SnAgY (P63mc) by DFT-r2SCAN -> bulk resistivity at room temperature 32.0 μΩ-cm
Ca2MgFe(CO3)4 (P-1) by r2SCAN+U and HSE06 -> position of the strongest infrared absorption band 1413 cm^-1, integrated intensity of the strongest infrared absorption band 5446 km/mol, combined IR intensity of all vibrational modes 15190 km/mol, highest polar LO phonon frequency 1582 cm^-1
NbLaSr2N4 (Pmn21), at 600 K by DFT-r2SCAN -> κ_L,a 3.6 W/(m·K), κ_lat (b axis) 2.5 W/(m·K), lattice thermal conductivity κ_l in the c direction 4.5 W/(m·K)
WCaON2 (P1) by DFT-r2SCAN (remark: signs depend on the cell's orientation) -> ionic contribution to the Pockels coefficient r33 -36.8 pm/V, ionic contribution to the Pockels coefficient r13 -20.7 pm/V, ionic contribution to the Pockels coefficient r51 -14.3 pm/V, ionic contribution to the Pockels coefficient r23 -11.8 pm/V, ionic contribution to the Pockels coefficient r31 11.2 pm/V, ionic contribution to the Pockels coefficient r12 -8.52 pm/V
NaOH·H2O (Pbca) by r2SCAN+rVV10 -> phonon free energy at 50 K 182 meV atom⁻¹, phonon free energy at 100 K 180 meV atom⁻¹, phonon free energy at 200 K 173 meV atom⁻¹, phonon free energy at 298 K 160 meV atom⁻¹, phonon free energy at 600 K 97 meV atom⁻¹, phonon free energy at 1000 K -30 meV atom⁻¹
Al5Co6Mn (Cmmm) by DFT-r2SCAN -> ω_max 410 cm^-1, mean phonon frequency 268 cm^-1, Debye temp. (from avg. phonon frequency) 515 K, maximum phonon gap width Δω_max 6 cm^-1, energy of zero-point lattice vibrations 49.9 meV atom⁻¹, mass-specific isochoric heat capacity at 298 K 0.476 kJ/(kg K)
calcite-type cobalt carbonate, at 300 K by r2SCAN+U -> cubic-to-harmonic force ratio in percent at classical thermal displacements 12, percentage share of four-phonon interactions in the scattering of heat-conducting phonons 7, coherences' conductivity κ_C as a percentage of total lattice thermal conductivity 3
AgSrAsO4 (Cmcm), n-type conduction by r2SCAN+SOC -> 900 K Seebeck coefficient when doped to 1e+18 carriers per cubic centimeter -516 uV/K, 900 K Seebeck coefficient when doped to 1e+19 carriers per cubic centimeter -319 uV/K, 900 K Seebeck coefficient when doped to 1e+20 carriers per cubic centimeter -141 uV/K
gray tin (tin) by DFT-r2SCAN -> average volume per atom 35.4 A^3/atom [observed: volume 34.19 Å³/atom (diffraction)]
ZnKAs (P-6m2) by r2SCAN and r2SCAN+rVV10 -> highest polar LO phonon frequency 274 cm^-1
ordered Cd0.25Zn0.75O (Pmn21) by DFT-r2SCAN (remark: signs depend on the cell's orientation) -> linear electro-optic coefficient r33 -5.56 pm/V, linear electro-optic coefficient r23 3.23 pm/V, linear electro-optic coefficient r13 3.22 pm/V, linear electro-optic coefficient r42 3.02 pm/V, linear electro-optic coefficient r51 2.94 pm/V
Pd2Te3 (P-3m1) by r2SCAN+rVV10 -> percent change in lattice parameter a per 1% change in volume 0.20, percent change in lattice parameter c per 1% change in volume 0.60